Simulation summary

NbSnPtS6 (Cm), -1.6% biaxial strain in the (010) plane / PBE+D3(BJ) / lattice constant a: 12.40 Å / lattice constant b: 3.538 Å / lattice constant c: 8.251 Å / density: 5.712 g/cm³ / mean distance to the nearest neighbour: 2.429 Å / shortest distance from Nb to its first shell of neighbours: 2.340 Å
WMoS2Se2 (P-6m2) / r2SCAN+D3(BJ) / lattice constant a: 3.234 Å / lattice constant c: 12.69 Å / density: 7.253 g/cm³ / mean distance to the nearest neighbour: 2.467 Å / shortest distance from Mo to its first shell of neighbours: 2.416 Å / longest distance from Mo to its first shell of neighbours: 2.416 Å
LaTaSe4 (Cmc21), at 0.5 GPa / r²SCAN / lattice constant a: 5.034 Å / lattice constant b: 17.69 Å / lattice constant c: 7.108 Å / density: 6.672 g/cm³ / mean distance to the nearest neighbour: 2.588 Å / shortest distance from Ta to its first shell of neighbours: 2.401 Å
Ruddlesden-Popper Ba2ZrS4, +1% biaxial strain in the (001) plane / GGA-PBEsol / lattice constant a: 4.983 Å / lattice constant c: 15.57 Å / density: 4.244 g/cm³ / mean distance to the nearest neighbour: 2.668 Å / shortest distance from Zr to its first shell of neighbours: 2.492 Å / longest distance from Zr to its first shell of neighbours: 2.549 Å [lab value: unstrained Ba2ZrS4 (I4/mmm): a = 4.854, c = 15.911 Å (single crystal, 100 K, single-crystal X-ray diffraction)]
NbAsO5 (P4/nmm) / GGA-PBE / lattice constant a: 6.767 Å / lattice constant c: 4.150 Å / density: 4.331 g/cm³ / mean distance to the nearest neighbour: 1.724 Å / shortest distance from O to its first shell of neighbours: 1.703 Å / longest distance from O to its first shell of neighbours: 1.776 Å
NbV4Pd4P4 (I4/m) / GGA-PBE / lattice constant a: 10.34 Å / lattice constant c: 3.456 Å
TaNb3As2P2 (Cm), +1.5% biaxial strain in the (010) plane / GGA-PBEsol / lattice constant a: 12.11 Å / lattice constant b: 3.329 Å / lattice constant c: 6.856 Å / density: 8.408 g/cm³ / mean distance to the nearest neighbour: 2.555 Å / shortest distance from Nb to its first shell of neighbours: 2.535 Å
Ag2Ga (P-62m), at 6 GPa / GGA-PBEsol / lattice constant a: 7.513 Å / lattice constant c: 2.851 Å / density: 10.21 g/cm³ / mean distance to the nearest neighbour: 2.666 Å / shortest distance from Ag to its first shell of neighbours: 2.624 Å / longest distance from Ag to its first shell of neighbours: 2.908 Å
WMoSe4 (P-6m2) / PBE+D3(BJ) / lattice constant a: 3.279 Å / lattice constant c: 12.76 Å / density: 8.324 g/cm³ / mean distance to the nearest neighbour: 2.532 Å / shortest distance from Se to its first shell of neighbours: 2.528 Å / longest distance from Se to its first shell of neighbours: 2.536 Å
CrOsO6 (P4/mbm), +0.5% biaxial strain in the (001) plane / r²SCAN / lattice constant a: 5.116 Å / lattice constant c: 7.333 Å / density: 5.851 g/cm³ / mean distance to the nearest neighbour: 1.831 Å / shortest distance from O to its first shell of neighbours: 1.816 Å / longest distance from O to its first shell of neighbours: 1.870 Å
Mn3TeO6 (R-3), -2% biaxial strain in the (0001) plane / GGA-PBE (remark: not the ground state) / lattice constant a: 8.760 Å / lattice constant c: 11.09 Å / density: 5.253 g/cm³ / mean distance to the nearest neighbour: 2.005 Å / shortest distance from O to its first shell of neighbours: 1.963 Å / longest distance from O to its first shell of neighbours: 2.235 Å [lab value: unstrained Mn3TeO6 (Mg3TeO6 type, R-3): density = 5.19 g/cm³ (pycnometry); unstrained Mn3TeO6 (trigonal corundum-related, Mg3TeO6 type, R-3): a = 8.868, c = 10.673 Å (300 K, powder diffraction)]
ScGa2AlO6 (R3) / GGA-PBE / lattice constant a: 5.093 Å / lattice constant c: 13.58 Å / density: 5.018 g/cm³ / mean distance to the nearest neighbour: 1.942 Å
cubic Ag2O / GGA-PBE / lattice constant a: 4.810 Å / density: 6.915 g/cm³ / mean distance to the nearest neighbour: 2.083 Å [lab value: a = 4.7 Å (diffraction), density = 7.22 g/cm³ (cubic, 298 K)]
graphite (C) (P63/mmc), -1% biaxial strain in the (0001) plane / rev-vdW-DF2 / lattice constant a: 2.444 Å / lattice constant c: 6.609 Å / density: 2.334 g/cm³ / mean distance to the nearest neighbour: 1.411 Å / shortest distance from C to its first shell of neighbours: 1.411 Å / longest distance from C to its first shell of neighbours: 1.411 Å [lab value: unstrained C (2H graphite, P63/mmc): a = 2.47, c = 6.724 Å (X-ray powder diffraction); unstrained C (hexagonal diamond, P63/mmc): density = 3.51 g/cm³ (theoretical density)]
PbCdF4 (P4/mmm), +3% uniaxial strain along [110] / GGA-PBE / lattice constant a: 4.072 Å / lattice constant c: 5.771 Å / density: 6.871 g/cm³ / mean distance to the nearest neighbour: 2.457 Å / shortest distance from Cd to its first shell of neighbours: 2.436 Å / longest distance from Cd to its first shell of neighbours: 2.436 Å
Ti2Ta2Ru5Al (Amm2), +2% uniaxial strain along [001] / r²SCAN / lattice constant a: 3.090 Å / lattice constant b: 4.339 Å / lattice constant c: 22.25 Å / density: 11.03 g/cm³ / mean distance to the nearest neighbour: 2.653 Å / shortest distance from Ru to its first shell of neighbours: 2.642 Å
SnZnS2 (P-6m2), at 1 GPa / rev-vdW-DF2 / lattice constant a: 3.808 Å / lattice constant c: 16.59 Å / density: 3.955 g/cm³ / mean distance to the nearest neighbour: 2.432 Å / shortest distance from S to its first shell of neighbours: 2.234 Å / longest distance from S to its first shell of neighbours: 2.689 Å
HfSn3S8 (R-3m) / GGA-PBE / lattice constant a: 7.471 Å / lattice constant c: 18.14 Å / density: 4.494 g/cm³ / mean distance to the nearest neighbour: 2.588 Å
BaPbZrSnO6 (P4mm), at 5 GPa / r²SCAN / lattice constant a: 4.117 Å / lattice constant c: 8.195 Å / density: 7.775 g/cm³ / mean distance to the nearest neighbour: 2.185 Å / mean distance from the Sn site to its 6 nearest neighbours: 2.044 Å
InGaSe2 (I222), +1.2% biaxial strain in the (001) plane / r²SCAN / lattice constant a: 6.637 Å / lattice constant b: 8.036 Å / lattice constant c: 7.950 Å / density: 5.365 g/cm³ / mean distance to the nearest neighbour: 2.683 Å / shortest distance from Ga to its first shell of neighbours: 2.442 Å
K2MnF5 (C2/m) / PBE+U / lattice constant a: 13.00 Å / lattice constant b: 5.949 Å / lattice constant c: 7.510 Å / β of the conventional cell: 116.8 °
zinc-blende BP (F-43m), -1.5% uniaxial strain along [111] / GGA-PBEsol / lattice constant a: 4.503 Å / density: 3.041 g/cm³ / mean distance to the nearest neighbour: 1.937 Å / shortest distance from P to its first shell of neighbours: 1.937 Å / longest distance from P to its first shell of neighbours: 1.954 Å / mean transverse strain: 0.151 % [lab value: unstrained BP (F-43m): density = 2.9 g/cm³; unstrained BP (sphalerite, F-43m): a = 4.538 Å (298 K, low-temperature form)]
RbKHo2S4 (C2/m) / GGA-PBE / lattice constant a: 15.17 Å / lattice constant b: 4.075 Å / lattice constant c: 7.059 Å / density: 4.488 g/cm³ / mean distance to the nearest neighbour: 2.887 Å / β of the conventional cell: 98.86 °
ZrMoO5 (Pm), -2% biaxial strain in the (010) plane / GGA-PBEsol / lattice constant a: 3.844 Å / lattice constant b: 3.773 Å / lattice constant c: 6.347 Å / density: 4.862 g/cm³ / mean distance to the nearest neighbour: 1.875 Å / shortest distance from O to its first shell of neighbours: 1.754 Å
GaAlSb2 (Cm), +2% biaxial strain in the (001) plane / GGA-PBE / lattice constant a: 6.415 Å / lattice constant b: 5.696 Å / lattice constant c: 6.239 Å / density: 5.794 g/cm³ / mean distance to the nearest neighbour: 2.846 Å / shortest distance from Al to its first shell of neighbours: 2.835 Å
NiPt (P2) / GGA-PBE / lattice constant a: 4.581 Å / lattice constant b: 5.375 Å / lattice constant c: 4.630 Å / density: 15.62 g/cm³ / mean distance to the nearest neighbour: 2.623 Å / β of the conventional cell: 108.8 °
Pb4S2SeTe (R3m) / GGA-PBE / lattice constant a: 4.381 Å / lattice constant c: 42.97 Å / density: 7.671 g/cm³ / mean distance to the nearest neighbour: 3.068 Å / shortest distance from Pb to its first shell of neighbours: 3.022 Å / longest distance from Pb to its first shell of neighbours: 3.246 Å
In2GaAlO6 (P-6m2) / LDA / lattice constant a: 3.259 Å / lattice constant c: 11.86 Å / density: 6.428 g/cm³ / mean distance to the nearest neighbour: 1.944 Å / shortest distance from O to its first shell of neighbours: 1.857 Å / longest distance from O to its first shell of neighbours: 2.160 Å
La2ZrTiO7 (Cmc21), -2% uniaxial strain along [100] / GGA-PBEsol / lattice constant a: 3.909 Å / lattice constant b: 26.68 Å / lattice constant c: 5.679 Å / density: 5.931 g/cm³ / mean distance to the nearest neighbour: 2.022 Å / shortest distance from Ti to its first shell of neighbours: 1.748 Å
GeSc2Se2Te2 (I-4m2), +1.6% biaxial strain in the (001) plane / r²SCAN / lattice constant a: 5.762 Å / lattice constant c: 11.54 Å / density: 4.990 g/cm³ / mean distance to the nearest neighbour: 2.799 Å / shortest distance from Te to its first shell of neighbours: 2.839 Å / longest distance from Te to its first shell of neighbours: 2.931 Å
GaAl2As3 (I-4m2), -1% biaxial strain in the (001) plane / GGA-PBE / lattice constant a: 4.021 Å / lattice constant c: 17.33 Å / density: 4.129 g/cm³ / mean distance to the nearest neighbour: 2.474 Å / shortest distance from Al to its first shell of neighbours: 2.471 Å / longest distance from Al to its first shell of neighbours: 2.475 Å
GdNi6As4 (P-6m2) / PBE+U / lattice constant a: 6.865 Å / lattice constant c: 3.791 Å